Calculated properties

| crystal | symmetry | case | method | volume [Å³ per atom] | experiment |
|---|---|---|---|---|---|
| LiLuAg | P-62m | - | DFT-PBEsol | 20 | - |
| Hf2MoIn | P4/mmm | under 6 GPa pressure | optB86b-vdW | 19 | - |
| Sc5Ru | C2/m | - | DFT-PBEsol | 21 | - |
| barium aluminum tantalate (Ba2AlTaO6) | Fm-3m | - | DFT-r2SCAN | 13 | - |
| Pd2FeAu | P4/mmm | - | DFT-PBEsol | 14 | - |
| La2GeMoO8 | I-4 | +1.6% biaxial strain parallel to (001) | SevenNet-0 (machine-learned potential) | 14 | - |
| MgSnZn2Te4 | C2/m | - | PET-MAD-S 1.6 (machine-learned potential) | 26 | - |
| Si5C | Imm2 | under 1.5 GPa pressure | DFT (LDA) | 16 | - |
| ZrTaC2 | P4mm | - | DFT-r2SCAN | 12 | - |
| Ga2B4N3P3 | C222 | - | DFT-r2SCAN | 10 | - |
| MoCu3 | P6_3/mmc | - | BEEF-vdW | 13 | - |
| Hf2Te | I4/mmm | - | DFT-PBEsol | 21 | - |
| Nb2Pt | P4/nmm | - | TPSS | 17 | - |
| spinel germanium nitride | - | under 2.5 GPa pressure | DFT-r2SCAN | 10 | - |
| CaPd2Sn | R-3m | +1.5% strain applied along the [1-100] axis | PET-OMat-S (machine-learned potential) | 22 | - |
| LuTiGa | P4/nmm | - | DFT (LDA) | 19 | - |
| CGe7 | Pmm2 | - | GFN1-xTB (tight binding) | 21 | - |
| Na2TlGaSe6 | Cm | - | HISS | 27 | - |
| KTlCu4Nb2S8 | Pm | - | PET-MAD-S 1.6 (machine-learned potential) | 23 | - |
| delafossite CuAlO2 | R-3m | -2% biaxial strain in the (11-20) plane | DFT-PBEsol | 10 | unstrained CuAlO2 (R-3m): volume 10.04 Å³/atom (diffraction) |
| TaWSe3S | Pm | -0.75% biaxial strain in the (001) plane | HSE06+D3(BJ) | 19 | - |
| cadmium oxide (CdO) | P6_3mc | - | DFT-r2SCAN | 16 | CdO (Fm-3m): volume 12.95 Å³/atom (diffraction) |
| ordered Sn0.5Ge0.5 | P-6m2 | -0.75% strain applied along the [0001] axis | DFT-r2SCAN | 29 | - |
| NaScO2 | P6_3/mmc | - | DFT-PBEsol | 12 | NaScO2 (R-3m): volume 11.77 Å³/atom (diffraction) |